Computed values

MnCo2In [Fm-3m] / optB88-vdW / net spin moment: 1.08 μ_B/atom
VTaSSe3 [P3m1], keeping the TaSnSSe3 lattice / rev-vdW-DF2 / net spin moment: 0.18 μ_B/atom
SnNi5Mg [P4/mmm], keeping the MgPd5Sn lattice / PBEsol / net spin moment: 0.17 μ_B/atom
Cu2USi2 [I4/mmm] / LDA (VWN) / net spin moment: 0.44 μ_B/atom [experimental value: net moment = 0.35 μB/atom (at 2 K, by magnetisation measurements, on a single crystal)]